Calculated properties

According to B3LYP, GeSiO4 (P21, #4) (+1.5% biaxial strain in the (001) plane) has a calculated smallest valence-to-conduction band gap at the same k-point of 6.052 eV.
According to r2SCAN, MgNaHBr2 (Pmmm, #47) (at 2 GPa) has a calculated energy band gap of 4.6 eV.
At the LAK level, Pt2SrPbO6 (P-6m2, #187) shows a formation enthalpy of -1.3 eV atom⁻¹.
At the RPBE level, zinc-blende BeS (F-43m, #216) shows a calculated smallest valence-to-conduction band gap at the same k-point of 5.621 eV.
According to PBE, Ru3Ta (R-3m, #166) has a calculated energy band gap of 0.0 eV.
According to PBEsol, SnZnNa2O4 (P-1, #2) has an average electron effective mass of 0.29 mₑ.
At the PBE level, Ba2ZnAsBi (Ima2, #46) (+2.4% uniaxial strain along [100], other dimensions held) shows an elastic strain energy of 3.512 meV per atom and a uniaxial stress (+ tensile, − compressive) of 1.359 GPa.
At the PBEsol level, Ba2TiNbO6 (P4/mmm) shows a formation enthalpy of -3.1 eV atom⁻¹.
At the PBE0@PBE level, a freestanding sheet of InS shows an ionisation energy of 7.3 eV.
According to rev-vdW-DF2, Mo4WZrN6 (P3m1, #156) (at 2 GPa) has a mean density of states in a window of roughly ±0.4 eV centred on EF of 0.412 states/eV per atom.
At the r2SCAN+D3(BJ) level, CdSe (Fm-3m) (started as Pmmn) shows a mean atomic volume of 22 Å3/atom. Measurements on CdSe (P63mc) find a volume of 28.05 Å³/atom (diffraction).
According to PBE, Sn2Si3 (Cm, #8) (-2% biaxial strain in the (001) plane) has a mean atomic volume of 26 Å3/atom.
According to PBEsol, Zn (Fmmm, #69) (remark: doubtful) has a Fermi velocity averaged over the Fermi surface of 15.38 10⁵ m/s.
According to PBE, GaBiO3 (R-3, #148) has a calculated energy band gap of 3.0 eV.
At the PBEsol+D3(BJ)+SOC level, Sn4Cu3Au (P2/m, #10) (+1.5% biaxial strain in the (001) plane) shows a mean density of states in a window of roughly ±0.2 eV centred on EF of 0.331 states/eV per atom.
At the PET-OMat-S (machine-learned potential) level, Mo3CrN4 (C2/m) (+1.5% uniaxial strain along [0001]) shows a mean atomic volume of 10 Å3/atom.